Simulation summary

[MACE-MPA-0+D3(BJ) (machine-learned potential)] BaPbTi2O6 (space group Fm-3m): bulk modulus B = 178 GPa
[MACE-MPA-0+D3(BJ) (machine-learned potential)] titanium orthosilicate (space group P2): VRH shear modulus G = 21.35 GPa, Hill Young's modulus EH = 50.33 GPa, Poisson's ratio from the Hill-averaged bulk and shear moduli = 0.179, longitudinal sound velocity vl (polycrystalline) = 4.599 km/s, vt (polycrystal) = 2.876 km/s, elastic Debye temperature θD = 382.4 K
[PBEsol] TaMoZr2Si4 (space group Pmmm), at 2.5 GPa: cell length a = 3.641 Å, b = 4.593 Å, cell length c = 7.558 Å, ρ_calc = 7.512 g/cm^3, average nearest-neighbor distance = 2.592 Å, average Mo-site bond length (4 nearest neighbors) = 2.552 Å
[PBE] Ta5HfC6 (space group P-3m1): atomic volume = 11 A^3/atom
[rev-vdW-DF2] CdPb3O4, 2D sheet: CBM depth below vacuum = 2.8 eV
[PBEsol] CdZrCSe (space group P3m1) (remark: doubtful): harmonic average of the effective mass of holes over crystal directions = 0.721 m_e
[r2SCAN] titanium nitride: atomic volume = 10 A^3/atom [measured: volume 9.51 Å³/atom (diffraction)]
[PBEsol] TaNb2P3 (space group Cm), Cm order with 50% unlike pairs: ρ_calc = 8.193 g/cm^3, average nearest-neighbor distance = 2.515 Å, cell length a = 11.77 Å, b = 3.317 Å, cell length c = 9.952 Å, ∠(a, c) of the conventional cell = 106.4 deg
[HSE06] Mg2C (space group Fm-3m): theoretical Eg (direct) = 2.321 eV
[PBE+D3(BJ)] δ-gallium selenide, +1.2% biaxial strain in the (0001) plane (remark: without LO-TO splitting): ω_max(Γ) = 298 1/cm [measured: unstrained GaSe (ε, P-6m2): highest zone-centre phonon 308 cm⁻¹ (298 K, A1' mode, Raman)]
[PBE] indium manganite (space group R3m) (remark: not the ground state): mean density of states in a window of roughly ±0.2 eV centred on EF = 0.155 states/eV per atom, spin polarisation near the Fermi level = 67.24 %, maximum local spin moment = 3.697 μ_B [measured: MnInO3 (hexagonal manganite, P63cm): ordered moment 3.25 μB (for Mn, 1.5 K, neutron powder diffraction)]
[PBEsol] Sr2ZrTiO6 (space group P4/mcc), +3% biaxial strain in the (001) plane: energy relative to the unstrained structure = 20.28 meV per atom, direction-averaged in-plane stress σip (positive for tension) = 8.413 GPa
[PET-OMAD-S+D3(BJ) (machine-learned potential)] SnPtS2Se2 (space group Pm), +1.5% biaxial strain in the (001) plane (remark: doubtful: it relaxed to a cell whose proportions differ from the given one's by over 8%): atomic volume = 20 A^3/atom
[PBEsol] TiSn2S6, 2D sheet: theoretical E_gap = 0.5 eV
[PBE] β-NaS (space group P63/mmc), -3% biaxial strain in the (11-20) plane: theoretical E_gap = 1.3 eV
[PBE] LuInGa2O6 (space group P-3m1): theoretical E_gap = 1.8 eV